BaY2O2 in I4/mmm; v2-sregTM; theoretical band gap Eg: 0.00 eV
Mn3ZnGe2 in P6/mmm; DFT-LDA (remark: doubtful; without LO-TO splitting); highest Γ-point phonon frequency: 346 cm^-1
VPt3 in P63/mmc; SevenNet-0 (machine-learned potential); E_form: -0.50 eV per atom [experiment: VPt3 (I4/mmm): formation enthalpy = -110 kJ/mol (direct synthesis calorimetry at 1473 K)]
HfTaTi2O8 in C2/m, +4.5% biaxial strain parallel to (001); HSE06 hybrid DFT; net magnetization: 0.08 μB per atom
RuNi5Cu2 in P-6m2, at 2.5 gigapascals; SOGGA; theoretical band gap Eg: 0.00 eV
cadmium germanium arsenide in Amm2; PET-OMAD-S (machine-learned potential) (remark: without LO-TO splitting); highest Γ-point phonon frequency: 265 cm^-1 [experiment: CdGeAs2 (I-42d): highest zone-centre phonon = 274 cm⁻¹ (at room temperature, by Raman scattering, on a slice of an ingot)]
CoPd4Zn in P4/mmm; HSE06 hybrid DFT; DOS within ~0.2 eV of EF: 0.281 states/eV per atom; spin polarization P close to the Fermi level: -25.93 %; largest local spin magnetic moment μ_spin: 2.471 μB
GeS2 in P42/nmc, at 3 GPa; rVV10; theoretical band gap Eg: 0.86 eV [experiment: GeS2 (amorphous, glass) at ambient pressure: optical gap = 3.2 eV (approximate)]
Fe2GaC in P-6m2, -3% biaxial strain parallel to (10-10); HSE06 hybrid DFT; theoretical band gap Eg: 0.00 eV
TiSnPtSe6 in P312; DFT-LDA (remark: doubtful: it relaxed to a cell whose proportions differ from the given one's by over 8%); mean atomic volume: 22.0 A^3/atom
C6H14N4O4S2 in P-1; HSE06+D3(BJ); theoretical Eg (direct): 3.681 eV
In4PAsSb2 in Amm2, at 1 GPa; MACE-MPA-0 (machine-learned potential); bulk elastic modulus: 51 GPa
Fr2AsOF5 in I4mm; DFT (PBEsol) (remark: doubtful: the cell isn't fully relaxed); E_form: -2.36 eV per atom
niobium digermanide in Pnma; DFT (PBEsol); mean atomic volume: 16.7 A^3/atom
Fe2Al3 in P-3m1; MACE-MPA-0 (machine-learned potential) (remark: not the ground state); elastic modulus C44: 60.02 GPa; Poisson's ratio (Hill): 0.308; longitudinal wave velocity of the polycrystalline aggregate: 6.329 km/s; vt (polycrystal): 3.334 km/s; θD from elastic constants: 457.9 K
LiAgPb2Cl6 in R3; HSE06 hybrid DFT; theoretical Eg (direct): 4.711 eV; median of the optical transition energies: 8.188 eV